{"compound": "tungsten disulfide", "space_group": "Fd-3m", "lab value": "WS2 (R3m): volume = 17.74 Å³/atom (diffraction)", "method": "GGA-PBE", "volume [Å³/atom]": 17.8}
{"compound": "HfWCSi", "space_group": "R3m", "system": "+0.8% (0001) biaxial strain", "method": "WC", "electronic DOS in a window of about ±0.2 eV centered on the Fermi energy [states/eV per atom]": 0.260, "mean magnitude of the group velocity on the Fermi surface [10⁵ m/s]": 3.486}
{"compound": "LaLuAl2O6", "space_group": "R32", "method": "GGA-PBEsol", "calculated lowest direct band-gap energy E_dir [eV]": 4.966}
{"compound": "PbZnSe2", "space_group": "R-3m", "system": "at 1 GPa", "method": "PET-MAD-S 1.6 (machine-learned potential)", "volume [Å³/atom]": 23.3}
{"compound": "CsY2CAs", "space_group": "P4mm", "method": "GGA-PBEsol", "remark": "doubtful", "hole conductivity effective mass (directional harmonic mean) [m_e]": 0.632}
{"compound": "LaIn6", "space_group": "P4/nbm", "system": "uniaxial ε_[100] = +3%, ε⊥ = 0", "method": "GGA-PBEsol", "remark": "doubtful", "E(ε) − E(0) [meV atom⁻¹]": 6.575}
{"compound": "PbGeCO6", "space_group": "P2", "system": "at 5 GPa", "method": "GGA-PBE", "a [Å]": 4.662, "length of lattice vector b [Å]": 5.587, "cell length c [Å]": 5.053, "ρ_calc [g/cm^3]": 5.403, "average nearest-neighbour interatomic distance [Å]": 1.585, "minimum first-shell distance around C [Å]": 1.386}
{"compound": "Pt3NiGeSi3", "space_group": "Pm", "method": "GGA-PBE", "formation energy [eV per atom]": -0.56}